Calculated properties

CaSrZr2O6 [Amm2, orthorhombic] / rigid-ion Morse (force field) / volume per atom 14.3 Å³ per atom
Sn2GeSiN4 [Pmc2_1, orthorhombic] / PBEsol / volume per atom 13.2 Å³ per atom
In7GaTeSe7 [P3m1, trigonal] / rev-vdW-DF2 / volume per atom 29.9 Å³ per atom
GaN [P63/mmc] / PBEsol / volume per atom 9.6 Å³ per atom [expt.: GaN (P63mc): volume 11.52 Å³/atom (diffraction)]
CsCl-type LaHg / PBEsol / volume per atom 28.4 Å³ per atom [expt.: volume 28.25 Å³/atom (diffraction)]
alpha-gallium sesquioxide [R-3c, rhombohedral] / MACE-MPA-0+D3(BJ) (machine-learned potential) / volume per atom 9.8 Å³ per atom [expt.: Ga2O3 (C2/m): volume 10.44 Å³/atom (273 K, diffraction)]
PbTiS3 [R3m, rhombohedral] / rev-vdW-DF2 / volume per atom 22.1 Å³ per atom
MnFeAs2O7 [C2] / PBE+U / volume per atom 13.0 Å³ per atom
Nb2AsP3 [Cm, monoclinic], uniaxial [001] strain of -1.5% / PBE / volume per atom 16.6 Å³ per atom
CaCN2 [R-3m], -0.5% biaxial strain in the (0001) plane / SevenNet-0 (machine-learned potential) / volume per atom 14.8 Å³ per atom [expt.: unstrained CaCN2 (R-3m): volume 14.54 Å³/atom (diffraction)]
Ce2RuBiO6 [P4/mmm, tetragonal] / SevenNet-0 (machine-learned potential) / volume per atom 15.1 Å³ per atom
TlGaSeTe [Cm] / LDA / volume per atom 26.2 Å³ per atom
AuBiSe4 [P2/m] / SevenNet-l3i5 (machine-learned potential) / volume per atom 27.6 Å³ per atom
zinc-blende GaSb [F-43m] / PBE / volume per atom 30.3 Å³ per atom
TlTi5Se8 [C2/m, monoclinic], at 3 GPa / GFN1-xTB (tight binding) (remark: doubtful: it relaxed to a cell whose proportions differ from the given one's by over 8%) / volume per atom 19.0 Å³ per atom [expt.: TlTi5Se8 (C2/m) at ambient pressure: volume 21.22 Å³/atom (diffraction)]
Co2Ni6Si3Ge [P3m1, trigonal], at 5 GPa / PET-OMat-S (machine-learned potential) / volume per atom 10.8 Å³ per atom